O3-LiVO2
functional: optB88-vdW
formation energy per atom: -2.51 eV per atom

orthorhombic potassium chlorate(VII)
functional: r2SCAN meta-GGA
remark: of the electrons alone, at long wavelengths
index of refraction (n): 1.48
birefringence magnitude: 0.00391
measured: refractive index 1.4724 (at 589 nm, tabulated value at the sodium D line)

CeOs4P12 (space group Im-3)
functional: rev-vdW-DF2
bulk modulus B: 178 GPa
measured: bulk modulus 150 GPa (filled skutterudite, LaFe4P12 type, x-ray diffraction)

monoclinic CuHg(SeO3)2 (space group P2_1/c), structure relaxed at the r²SCAN level
functional: HSE06 hybrid DFT
theoretical E_gap: 3.86 eV

trigonal Pd3P2S8 (palladium thiophosphate) (space group P-3m1)
functional: revPBE
remark: it relaxed far from the starting structure
lattice parameter a: 7.377 Å
c-axis lattice parameter: 11.803 Å
measured: a = 6.836, c = 7.239 Å (trigonal, single crystal)

Pb3Bi2S6 (space group Cmcm)
functional: revPBE+D3
lattice parameter a: 4.062 Å
b-axis length: 13.290 Å
c-axis lattice parameter: 20.550 Å
measured: a = 4.09, b = 13.58, c = 20.51 Å (diffraction, on the paper's own axes)

AgPd(IO3)3 (space group P-1)
functional: HSE06 hybrid DFT
remark: it relaxed far from the starting structure
formation energy per atom: -0.24 eV per atom

β-caesium sulphate
functional: AM05
volume per atom: 20.9 Å³/atom
measured: volume 20.00 Å³/atom (diffraction)

NaInSe2 (space group R-3m), on the r2SCAN structure
functional: an optimally tuned hybrid with spin-orbit coupling
theoretical E_gap: 2.12 eV

FeB-type HfSi (space group Pnma)
functional: DFT (PBE)
volume per atom: 17.2 Å³/atom
measured: volume 16.97 Å³/atom (diffraction)

hexagonal ReB4 (rhenium tetraboride) (space group P6_3/mmc)
functional: vdW-DF2
volume per atom: 8.4 Å³/atom

KTP-type thallium titanyl phosphate
functional: DFT (PBE)
low-frequency dielectric constant: 25.6

B1 gadolinium arsenide
functional: vdW-DF2
spin moment at the Gd site: 6.91 μB

herzenbergite (tin(II) sulfide)
functional: MS2
volume per atom: 24.6 Å³/atom
measured: volume 24.19 Å³/atom (diffraction)

HoPt2 (space group Fd-3m)
functional: r2SCAN+rVV10
volume per atom: 18.2 Å³/atom
measured: volume 18.19 Å³/atom (diffraction)

HoPO4 (space group I41/amd)
functional: B3LYP
remark: the highest polar mode's
zone-centre transverse optical phonon frequency: 1048 1/cm